Simulation summary

| Crystal | Symmetry | System | Theory | Result | observed |
|---|---|---|---|---|---|
| NiSnBr6 | P-31c | - | HSE06 | calculated band gap 2.93 eV | - |
| MgAg2Cd | Fm-3m | - | r²SCAN | total magnetic moment per atom 0.00 μ_B/atom | - |
| CdZn3S4 | P-43m | - | r²SCAN | calculated density 4.33 g/cc; energy relative to competing phases 18 meV per atom; cohesive energy per atom 3.08 eV per atom | - |
| HgZnS2 | R3m | - | r²SCAN | elastic shear modulus 22 GPa; Young's modulus E 59 GPa | - |
| Ag2HgGeTe3S | Cm | - | r²SCAN+rVV10 | lowest optical phonon frequency ω_opt(Γ) 19 cm-1; frequency of the highest optical mode at the Γ point (LO–TO splitting included) 375 cm-1; largest eigenvalue of the static dielectric tensor 19.7 | - |
| O'3-NaNiO2 | - | - | r²SCAN+U | V/N 9.8 Å3/atom | volume 9.98 Å³/atom (diffraction) |
| Np2Ni3Si5 | Ibam | - | r²SCAN | V/N 15.2 Å3/atom | - |
| TaNb4C5 | I4/m | - | r²SCAN | formation enthalpy -0.65 eV per atom | - |
| Li4NH | I41/a | - | HSE06 | V/N 9.5 Å3/atom | volume 9.79 Å³/atom (293 K, diffraction) |
| GaAlTe3 | Cc | - | r²SCAN | elastic shear modulus 18 GPa; Young's modulus E 44 GPa | - |
| ScIrO4 | P2/c | gap: HSE06, wavelength: 248, period: 100, width: 30, height: 150 | Meep, on r²SCAN | wire-grid extinction ratio (ER) at λ = 248 nm 14.2 dB; transmission of the wire grid at 248 nm 61 % | - |
| LiCu2Si | Fm-3m | - | r²SCAN | bulk modulus B 117 GPa | - |
| La6In2O | Fm-3m | - | isotropic Eliashberg theory in PBEsol | isotropic Migdal–Eliashberg critical temperature 6.0 K | - |
| In2TiF6 | P-3m1 | - | r²SCAN | total magnetic moment per atom 0.00 μ_B/atom | - |
| La5AsTe4 | Immm | - | r²SCAN | ρ(300 K) 27.6 μΩ-cm | - |
| Na6PdF8 | Fm-3m | (100) face | r²SCAN | surface formation energy 0.33 J m-2 | - |